First-principles data

ilmenite-type lithium metaarsenate, substitutional F on the O site (F(O)), on 1 of 24 sublattice sites; PBE+D4; total spin moment per cell: 1 Bohr magnetons; largest on-site spin moment: 0.410 Bohr magnetons
HfNbCN in R3m, (11-20) surface, 4.8 Å film; GGA-PBEsol; surface energy: 3.2 J/m^2
monoclinic ZrAsPS6 in Pm, #6; GGA-PBE; transverse acoustic velocity vT in polycrystalline form: 1.870 km/s; θD^el: 205.9 K
tetragonal Ni2TlSe2 in I4/mmm, #139; GGA-PBEsol; volume: 19 Å³/atom; vs experiment: volume 20.04 Å³/atom (diffraction)
orthorhombic HfZrO3Te in Pmm2, #25, two-dimensional crystal, N = 2 layers; PBE+D3(BJ); ⟨dNN⟩: 2.176 Å; vertical distance between the top and bottom atoms: 13.96 Å; mean spacing of neighbouring layers: 8.225 Å
rhombohedral BiSbI6 in R3, #146; MACE-MPA-0+D3(BJ) (machine-learned potential); formation energy: -0.8 eV/atom
orthorhombic IrCo2Ni3Al6 in Fmmm, #69, substitutional Cu on the Ni site (Cu(Ni)) (8-fold site), on 1 of 6 sublattice sites; GGA-PBE; ΔE_sub: 0.9 eV
orthorhombic PtPdSi in Amm2, #38; GGA-PBE; volume: 15 Å³/atom
BiSbSe2Te, substitutional P on the Te site (P(Te)) in a sheet, on 1 of 7 sublattice sites; GGA-PBEsol; ΔE_sub: 1.2 eV
ZrNb2Ga9 in C2/m; GGA-PBE; volume: 17 Å³/atom
tetragonal TiNiSi2 in P4/mmm, #123; GGA-PBE; average DOS within approximately ±0.4 eV of the Fermi level: 0.537 states/eV per atom
WVS4 in Pmmn, sheet, 2 layers; optB88-vdW; workfunction: 6.0 eV
Ge in P43212, (001) surface, 8.8 Å film, hydrogen-capped; GGA-PBEsol; EA: 3.8 eV
tetragonal LaCoSi(100) in P4/nmm, #129, film thickness 4.0 Å; r²SCAN; surface energy: 1.3 J/m^2
rhombohedral TiAlO3 in R3c, #161; MACE-MPA-0 (machine-learned potential); bulk modulus: 197 GPa
trigonal Pb3SiC2 in P3m1, #156, two-dimensional crystal, N = 2 layers; rev-vdW-DF2; theoretical VBM–CBM gap: 0.0 eV